DFT results

We ran DFT-LDA on monoclinic RuCoIr₂Si₈ (space group P2/m) and found that its density of states within about 0.4 eV of the Fermi level is 0.408 states/eV per atom.
When β-cesium chloride (-0.5% uniaxial strain along [111]) is calculated with TPSS, the calculated band gap is 5.57 eV. When unstrained CsCl (CsCl type, Pm-3m) is measured, the band gap is 8.3 eV (mostly low-temperature values).
We ran PET-OMat-S (machine-learned potential) on ZrCo2 (space group Fd-3m) (+0.5% biaxial strain in the (001) plane) and found that its volume is 13.8 Å³ per atom. Experiment gives unstrained ZrCo2 (Fd-3m) a volume of 13.89 Å³/atom (diffraction).
We ran PET-OMat-S (machine-learned potential) on rhombohedral Li₂SbNbO₆ (space group R-3) and found that its lowest optical phonon at the zone centre (negative if imaginary) is 118.9 cm⁻¹.
We ran PBE0@PBE on a 2D form of HfSn₃Se₆S₂ and found that its electron affinity is 5.32 eV.
When AgCl (space group Pm-3m) is calculated with PET-OMat-S (machine-learned potential), the energy relative to the Cmcm structure is 105.9 meV/atom.
When B2 TiZn (space group Pm-3m) is calculated with DFT (PBEsol) (remark: doubtful), the shear modulus (Hill average) is 56.52 GPa, the Young's modulus (Hill average) is 148.7 GPa, the elastic constant C11 is 161.2 GPa and the Poisson's ratio (Hill average) is 0.315.
We ran DFT-LDA on alpha′-Ag₃In (space group Pm-3m) and found that its density of states within about 0.2 eV of the Fermi level is 0.280 states/eV per atom.
We ran HSE06@PBE on NaI (space group Fm-3m) (+2.4% biaxial strain in the (110) plane) and found that its calculated smallest direct gap is 4.457 eV. When unstrained NaI (Fm-3m) is measured, the band gap is 5.8 eV.
We ran hybrid DFT (HSE06) on GeAs2S4 (space group Pnma) and found that its calculated band gap is 1.38 eV.
When sinoite (disilicon dinitride oxide) (+1% uniaxial strain along [001], other dimensions held) is calculated with PET-OMAD-S+D3(BJ) (machine-learned potential), the energy relative to the unstrained cell is 1.074 meV/atom and the uniaxial stress, positive in tension is 2.890 GPa.
When rhombohedral LaNiO₃ (space group R-3c) is calculated with DFT (PBEsol), the density is 7.455 g/cm³, the mean distance to the nearest neighbour is 2.021 Å, the lattice constant a is 5.413 Å, the lattice constant c is 12.94 Å and the mean distance from the La site to its 6 nearest neighbours is 2.557 Å. In the lab, it shows a density of 7.212 g/cm³ (perovskite, from unit-cell volume) and a = 3.84 Å (pseudocubic perovskite).